Simulation summary

At the VASP (PBEsol with hybrid band edges) level, ZnTe doped to 10^16.9 cm⁻³ with arsenic and grown at 600 °C with the anion chemical potential a fraction 0.3 of the way from the anion-poor to the anion-rich limit (remark: in holes, at the solubility limit) shows a log10 of the doping limit per cm³ of 18.29.

At the r2SCAN+rVV10 level, NeWS2 (#187) shows a volume of 19.0 Å³/atom.

According to r2SCAN+rVV10, GaPt5P (#123) has a theoretical band gap of 0.00 eV.

At the r²SCAN level, rock-salt RbH (Fm-3m) shows a theoretical least direct gap of 3.32 eV. When it is measured, the band gap is 4.91 eV (powder, optical transmission).